Simulation summary

r²SCAN+U run on Ni₂ScNbO₆ [No. 155] finished: formation energy from the elements = -2.52 eV per atom
DFT-r2SCAN run on SiO₂ [No. 12], spin polarisation off finished: formation energy from the elements = -2.98 eV per atom [observed: SiO2 (low quartz (α-quartz), P3121): formation enthalpy -910.9 kJ/mol (298 K)]
DFT-r2SCAN run on AlSi₆ [No. 51] finished: formation energy from the elements = 0.03 eV per atom
DFT-r2SCAN run on ordered In₀.₈Al₀.₂N [No. 33] finished: formation energy from the elements = -0.39 eV per atom
DFT-r2SCAN run on Ti₂AuGa [No. 123] finished: formation energy from the elements = -0.48 eV per atom
DFT-r2SCAN run on Fe₆Ge₂Si [No. 189] finished: formation energy from the elements = -0.08 eV per atom
DFT-r2SCAN run on YZnGaO₄ [No. 5] finished: formation energy from the elements = -2.59 eV per atom
r²SCAN+U+rVV10 run on Co₂B₆O₉ClF₂(NO₃) [No. 143] finished: formation energy from the elements = -2.06 eV per atom
r²SCAN+U run on V₃(PO₄)₂ [No. 12] finished: formation energy from the elements = -2.45 eV per atom
r²SCAN+U run on La₆Cr₆O₁₇ [No. 5] finished: formation energy from the elements = -3.12 eV per atom
r²SCAN+rVV10 run on FeSi₃P₅ [No. 1] finished: formation energy from the elements = -0.19 eV per atom
DFT-r2SCAN run on AgCuCdSiSe4 [I-4] finished: formation energy from the elements = -0.45 eV per atom
r²SCAN+rVV10 run on wurtzite MgSe finished: formation energy from the elements = -1.45 eV per atom [observed: MgSe (Fm-3m): formation enthalpy -1.52 eV/atom (powder, tabulated experimental enthalpy)]
r²SCAN+U run on Mn₂FeOsO₆ [No. 146] finished: formation energy from the elements = -1.68 eV per atom
DFT-r2SCAN run on BaAuInO4 [P-1] finished: formation energy from the elements = -1.60 eV per atom
r²SCAN+rVV10 run on NbO(SeO3)F [C2/c] finished: formation energy from the elements = -2.07 eV per atom
r²SCAN+rVV10 run on TiSn₂As₄ [No. 156] finished: formation energy from the elements = -0.30 eV per atom
r²SCAN+rVV10 run on PdC [No. 65] finished: formation energy from the elements = 1.03 eV per atom
DFT-r2SCAN run on Pt₂IrO₆ [No. 12] finished: formation energy from the elements = -0.69 eV per atom
DFT-r2SCAN run on BaN₂ [No. 136] finished: formation energy from the elements = -0.62 eV per atom [observed: BaN2 (C2/c): formation enthalpy -41 kcal/mol (298 K)]
r²SCAN+U run on NaCu₂ScF₈ [No. 97] finished: formation energy from the elements = -2.88 eV per atom
DFT-r2SCAN run on SrScO [Cmcm] finished: formation energy from the elements = -2.09 eV per atom
r²SCANh run on Hf₂Sn₄Nb₂O₁₃ [No. 1] finished: formation energy from the elements = -2.55 eV per atom
DFT-r2SCAN run on SrTi3Ag5 [I4/mmm] finished: formation energy from the elements = -0.07 eV per atom